CsOsF₆ (caesium hexafluoroosmate(V)) (R3̄), under uniaxial strain of -1.5% in the [11̄00] direction / PET-OMat-S (machine-learned potential) / V/N 19.5 Å³ per atom
CaInAlGe2 (P3m1) / MACE-MPA-0 (machine-learned potential) / minimum optical phonon frequency ω_min at the Γ point (imaginary modes negative) 66.77 cm^-1
Cu₂In₄SbPSe₄ (C222) / HSE06 / theoretical E_gap 0.46 eV
Rb₃Na₂I₅ (Immm) / LDA / m_e* 0.28 m₀
ZrNb2Se4Te2 (P3m1) / r²SCAN+D3(BJ) / minimum optical phonon frequency ω_min at the Γ point (imaginary modes negative) 22.19 cm^-1
Ruddlesden-Popper distrontium titanate, sheared by +3.6% between the [110] and [001] axes / PET-OMat-S (machine-learned potential) / elastic strain energy 4.052 meV atom⁻¹ / tangential stress 2.522 GPa
BaSrF₂ (R3̄m) / PET-MAD-S 1.6 (machine-learned potential) / bulk modulus B 35 GPa
Sc₂SnO₂ (I4/mmm) / PBEsol / V/N 16.6 Å³ per atom
Rb4HCl3 (Pm-3m) / GW (G₀W₀@r²SCAN) / theoretical E_gap 5.90 eV
InAsS₄ (I4̄) / PBEsol (remark: without LO-TO splitting) / highest optical phonon frequency at Γ 401 cm^-1
PtSi2 (Fm-3m) / r2SCAN (remark: doubtful) / average Fermi velocity 7.812 10⁵ m/s
Mg₃CdTe₄ (P4̄3m) / HSE06 / theoretical E_g^dir 2.694 eV; vs observed: Mg3CdTe4 (alloy, F-43m): band gap = 2.8 eV (film)
Pb₂BeSSe₂ (Imm2) / HSEsol+SOC / theoretical E_gap 0.00 eV
Li₃ClI₂ (Imm2) / WC (remark: without LO-TO splitting) / highest optical phonon frequency at Γ 386 cm^-1
Zn₂SnSe₄ (I4̄) / HSE06 / theoretical E_gap 1.75 eV
Al₄AsBi₃ (R3m) / PBEsol / V/N 29.5 Å³ per atom
RbTaF₃ (Pm3̄m) / HSE06 (remark: doubtful: the cells may be in different spin or electronic states, so their differences needn't come from the stated change) / frequency of the highest optical mode at Γ in the computed cell 432.4 cm^-1
B3 calcium monotelluride, P = 1.5 GPa / QSGW / theoretical E_g^dir 5.266 eV
BiSbTe₅ (Cm), under uniaxial strain of -1% in the [010] direction / r²SCAN+D3(BJ) (remark: without LO-TO splitting) / highest optical phonon frequency at Γ 179 cm^-1
FeCo2Sb (I4/mmm), -1.5% biaxial strain in the (001) plane / PBEsol+DMFT / maximum long-time d-shell magnetic moment in the paramagnetic phase 2.315 μB / highest instantaneous on-site magnetic moment of the d electrons 2.567 μB
Mo₂VN₃ (Amm2) / PBEsol / V/N 9.4 Å³ per atom
wurtzite beryllium selenide / HSE06+D3(BJ) (remark: doubtful: it includes the strain energy of another functional's geometry) / E − E_ZB 8.18 meV atom⁻¹
Rb₂CaMgSb₂ (P4̄m2) / r²SCANh / theoretical E_g^dir 2.084 eV
BiSeBr (P63mc), +2.25% biaxial strain in the (0001) plane / PET-MAD-S 1.6+D3(BJ) (machine-learned potential) (remark: without LO-TO splitting) / highest optical phonon frequency at Γ 181 cm^-1; vs observed: BiSeBr (Pnma): highest zone-centre phonon = 180 cm⁻¹ (film, Raman)